{"formula": "Sr3SbBO3", "sg": "P63/mmc", "xc": "DFT-r2SCAN", "volume per atom [Å³ per atom]": 21.1}
{"formula": "orthorhombic TmAgSe2", "sg": "P2_12_12_1", "xc": "DFT-r2SCAN", "volume per atom [Å³ per atom]": 24.1}
{"formula": "three-coordinated vacancy in the HfO2 layer of a HfO2 (5 nm)/SiO2 (3.35 nm) stack", "xc": "DFT-HSE06", "BE [eV]": 0.000}
{"formula": "tetragonal LaI2", "sg": "I4/mmm", "case": "pH: 7", "xc": "a Pourbaix diagram (r2SCAN+rVV10, with tabulated energies of ions and oxides)", "energy above the Pourbaix hull at pH = 7 and E = 1.23 V [eV per atom]": 2.27, "proportion of atoms other than O and H forming aqueous or gaseous species at 1.23 V and pH 7 [%]": 100, "volume ratio of oxygen-containing solid products to the parent phase at pH 7 and 1.23 V": 0.0}
{"formula": "10-µm-thick 2H-BN drift layer doped to 5 × 10¹⁶ cm⁻³", "xc": "Quantum ESPRESSO (PBE)", "remark": "an upper limit", "tunneling current density at breakdown (log10) [A/cm²]": -20}
{"formula": "tetragonal MnCu5Be2", "sg": "I4/mmm", "xc": "DFT-r2SCAN", "volume per atom [Å³ per atom]": 10.9}
{"formula": "cubic Ca3AsBr3", "sg": "Pm-3m", "xc": "DFT-HSE06", "calculated E_g (direct) [eV]": 2.49}
{"formula": "monoclinic In(SO4)(OH)", "sg": "Cc", "xc": "DFT-r2SCAN", "magnetic moment per atom [μB/atom]": 0.00}
{"formula": "monoclinic BiCuO2", "sg": "P2_1/m", "case": "H_i defect", "xc": "r2SCAN+rVV10, against HSE06's band edges", "depth ΔE of the deepest defect level from the closer of E_c and E_v [eV]": 0.26, "defect donor level below the conduction band edge [eV]": 0.26, "H_i acceptor level above the VBM [eV]": 1.57}
{"formula": "(100) cubic Pt3O4 surface", "sg": "Pm-3n", "xc": "r2SCAN+rVV10", "surface energy γ [J/m^2]": 1.73}
{"formula": "tetragonal Pt6Bi2P", "sg": "I4/mmm", "xc": "DFT-PBE", "magnetic moment per atom [μB/atom]": 0.00}
{"formula": "monoclinic KSiHS", "sg": "P2_1/m", "xc": "r2SCAN+rVV10", "energy relative to the most stable decomposition products [meV atom⁻¹]": 35}
{"formula": "(001) tetragonal Th2BiSb3 surface", "sg": "P-4m2", "xc": "r2SCAN+rVV10", "surface energy γ [J/m^2]": 0.82}
{"formula": "Si: the Si(001) surface with 4 O and 1 H added, structure fc13f3", "xc": "Our DFT code (PBEsol)", "energy relative to the initial configuration [eV]": -6.06}
{"formula": "cubic LiPt2Al", "sg": "Fm-3m", "xc": "r2SCAN+rVV10", "magnetic moment per atom [μB/atom]": 0.00}
{"formula": "rhombohedral BaAg4S3", "sg": "R-3c", "case": "element: Ag, temperature: 600, vacancies: 0", "xc": "PET-MAD corrected by r2SCAN+rVV10, by classical dynamics", "log Ag tracer diffusivity (or upper bound) in the defect-free crystal at 600 K [log₁₀ of cm²/s]": -5.45, "log10 partial ionic conductivity of silver at 600 K with no defects introduced (DFT-corrected force-field MD, value or upper bound) [S/cm]": -0.26, "Arrhenius barrier E_act for Ag diffusion in the ideal crystal, by MD with a DFT-corrected force field [eV]": 0.24}